Calculated properties

1. MgZnO2 in R3m, no. 160, P = 8 GPa: PET-MAD-S 1.6 (machine-learned potential) mean atomic volume 11.2 A^3/atom
2. Mg2Zn4Se3Te3 in P3m1, no. 156: r2SCAN meta-GGA hole conductivity effective mass (directional harmonic mean) 0.346 mₑ
3. PbSi3C4 in Pmm2, on the lattice of SnSi3C4: GFN1-xTB (tight binding) (remark: without LO-TO splitting) highest phonon wavenumber at q = 0 (without LO–TO splitting) 893 1/cm
4. Fe2PbGeI2, sheet, using the Al2PbGeI2 cell parameters: DFT (PBE) average distance from each atom to its closest neighbor 2.693 Å, out-of-plane distance between the outermost atoms 7.380 Å, mean bond length between the Fe site and its 6 nearest neighbours 2.756 Å
5. AlCNi3 in Pm-3m, no. 221: DFT-LDA density of states within about 0.2 eV of the Fermi energy 0.410 states/eV per atom
6. GeSi2N4 in R3m, no. 160, uniaxial [0001] strain of -1.5%: PET-OMat-S (machine-learned potential) strain energy per atom 4.057 meV/atom, uniaxial stress σ (positive in tension) -9.626 GPa
7. V13Fe8Al9 in R3m, no. 160: DFT (PBE) calculated band gap on the k-point mesh, which may exceed the true gap (0 if below 0.1 eV) 0.00 eV
8. Ba2RuNbO6 in P4/mmm, +3% biaxial strain in the (110) plane: HSE06 hybrid DFT net spin moment 0.11 Bohr magnetons per atom
9. MnNbO4 in I-4m2, no. 119: DFT (PBEsol) net spin moment 0.66 Bohr magnetons per atom
10. CsCdI2Br in Pmmm, -1.2% uniaxial strain along [010]: DFT (PBEsol) distance from cesium to the furthest atom in its first coordination sphere 4.821 Å, average transverse strain 0.339 %
11. orthorhombic LiInSe2, -3% (010) biaxial strain: DFT (PBEsol) effective mass of electrons 0.21 mₑ
12. SnGeSe2 in Cm, no. 8: PET-OMat-S (machine-learned potential) lowest zone-centre optic mode frequency (negative when imaginary) 69.14 1/cm
13. ZnAl2Se4 in I-4, -2% uniaxial strain along [001]: PET-OMat-S (machine-learned potential) mean atomic volume 24.7 A^3/atom; vs observed: unstrained ZnAl2Se4 (I-4): volume = 23.58 Å³/atom (diffraction)
14. CuNbO3 in R3c, no. 161: LDA+U (remark: doubtful) hole conductivity effective mass (directional harmonic mean) 4.797 mₑ
15. NbWS4 in Cm, no. 8, -1% (100) biaxial strain: DFT-LDA density of states within about 0.2 eV of the Fermi energy 0.459 states/eV per atom
16. VO2 in I41/amd: DFT (PBEsol) net spin moment 0.33 Bohr magnetons per atom
17. chalcopyrite AgGaSe2 in I-42d, no. 122: DFT (PBEsol) calculated smallest valence-to-conduction band gap at the same k-point 0.229 eV; vs observed: band gap = 1.85 eV (chalcopyrite)
18. Ta6SnGe in Pm-3: DFT (PBEsol) lattice parameter along the a axis 5.194 Å, mass density 15.13 g cm⁻³, average distance from each atom to its closest neighbor 2.651 Å, min. Ge–1NN distance 2.897 Å, distance from germanium to the furthest atom in its first coordination sphere 2.897 Å
19. Na5Cl4Br in I4/mmm, no. 139: DFT (PBEsol) GH 14.44 GPa, Hill-averaged Young's modulus 36.24 GPa, stiffness matrix element C11 42.84 GPa, stiffness matrix element C12 20.02 GPa, stiffness matrix element C13 10.91 GPa
20. Sc4Al3N7 in Immm, -2.4% biaxial strain in the (001) plane: DFT (PBEsol) (remark: doubtful: the gap is so narrow that the bands may be inverted) effective mass of electrons 0.27 mₑ
21. NaCuSe in P4/nmm, no. 129: PET-OMat-S (machine-learned potential) (remark: without LO-TO splitting) highest phonon wavenumber at q = 0 (without LO–TO splitting) 176 1/cm
22. NaNO3 in R32, no. 155, +2.25% shear deformation between [1-100] and [0001]: HSE06 hybrid DFT calculated smallest valence-to-conduction band gap at the same k-point 5.367 eV
23. TaAl in P4/mmm, no. 123, uniaxial [001] strain of -1%: PET-OMat-S (machine-learned potential) mean atomic volume 16.8 A^3/atom
24. TiHf2NbO8 in P2, no. 3, uniaxial [010] strain of -0.75%: DFT (PBEsol) mean atomic volume 13.0 A^3/atom
25. Ge4PbC3 in P3m1, no. 156: PET-OMAD-S (machine-learned potential) lowest zone-centre optic mode frequency (negative when imaginary) 60.84 1/cm
26. TiSiC2 in P63mc, +1.6% biaxial strain in the (11-20) plane: SCAN calculated smallest valence-to-conduction band gap at the same k-point 1.425 eV
27. fluorite TiO2: Buckingham (force field) ΔE relative to C2/m 39.36 meV/atom
28. wurtzite InSb in P63mc: HSE06 hybrid DFT calculated electronic band gap 0.29 eV; vs observed: InSb (ZnS type, F-43m): band gap = 0.17 eV (298 K)
29. HfPtSe4 in P2/m, no. 10: PBE+D3(BJ) (remark: without LO-TO splitting) highest phonon wavenumber at q = 0 (without LO–TO splitting) 224 1/cm
30. B4N3P in Cm, no. 8, +2.4% shear deformation between [010] and [100]: DFT (PBE) (remark: doubtful) effective mass of electrons 0.45 mₑ
31. InSb2AlN4 in P3m1, no. 156: DFT (PBE) density of states within about 0.2 eV of the Fermi energy 0.411 states/eV per atom
32. K4SnO4 in P-43m, no. 215: DFT (PBEsol) mean atomic volume 19.0 A^3/atom; vs observed: K4SnO4 (P-1): volume = 19.83 Å³/atom (diffraction)